Simulation summary

In2AlP2As (I-4m2, tetragonal) by LAK → calculated E_gap 1.9 eV
Ti2NbRu3 (P4/mmm, tetragonal) by DFT-PBEsol (remark: without LO-TO splitting) → ω_max(Γ) 325 cm^-1
LuBi2O4Br (P4/mmm, tetragonal) by DFT-PBE → calculated minimum direct band gap 1.659 eV
TiTa2Al (P4/mmm, tetragonal) by DFT-PBEsol → formation energy -0.1 eV/atom
MgHgS2 (P-4m2, tetragonal), -2% equibiaxial strain in (001) by DFT-PBE → hole effective mass mh* harmonically averaged over directions 0.361 m₀, E_strain 3.148 meV/atom, avg. in-plane stress (+ = tension) -1.012 GPa
zinc-blende CdSe (F-43m, cubic), uniaxial strain ε = -0.8% along [001] by HSE06@PBE → calculated minimum direct band gap 1.353 eV; vs experiment: unstrained CdSe (sphalerite, F-43m): band gap = 1.7 eV (300 K, direct)
TaRuNiAl (P4mm, tetragonal) by DFT-PBEsol → lowest Γ-point phonon frequency excluding acoustic modes (imaginary reported as negative) 134.4 cm^-1
CuAu-ordered GaAlAs2 (P-4m2), +1.6% uniaxial strain along [001], other dimensions held by CHGNet 0.3.0 (machine-learned potential) → E_strain 1.112 meV/atom, stress along the uniaxial loading direction (positive for tension) 0.936 GPa
AlB2-type HfB2 (P6/mmm, hexagonal) by DFT-PBEsol → cell length a 3.127 Å, unit cell dimension c 3.448 Å, density ρ 11.38 g cm⁻³, mean nearest-neighbour distance 2.036 Å; vs experiment: a = 3.141, c = 3.47 Å (ZrB2 type, hexagonal, X-ray diffraction), density = 11.01 g/cm³
zinc-blende CdTe, -1% equibiaxial strain in (001) by PET-MAD-S 1.6 (machine-learned potential) (remark: without LO-TO splitting) → ω_max(Γ) 138 cm^-1; vs experiment: unstrained CdTe (F-43m): highest zone-centre phonon = 141 cm⁻¹ (Raman scattering)
RuWN (P4/nmm) by PET-MAD-S 1.6 (machine-learned potential) → isotropic shear modulus μ (Hill approximation) 119.9 GPa, VRH Young's modulus 321.5 GPa, elastic stiffness constant C11 642.6 GPa, elastic stiffness constant C12 238.1 GPa, elastic stiffness constant C13 221.1 GPa, elastic stiffness constant C33 440.5 GPa
rock-salt BaS (Fm-3m, cubic) by DFT (LDA) → isotropic shear modulus μ (Hill approximation) 27.39 GPa, VRH Young's modulus 69.70 GPa, elastic stiffness constant C11 116.6 GPa, elastic stiffness constant C12 18.23 GPa, elastic stiffness constant C44 18.11 GPa, νH 0.272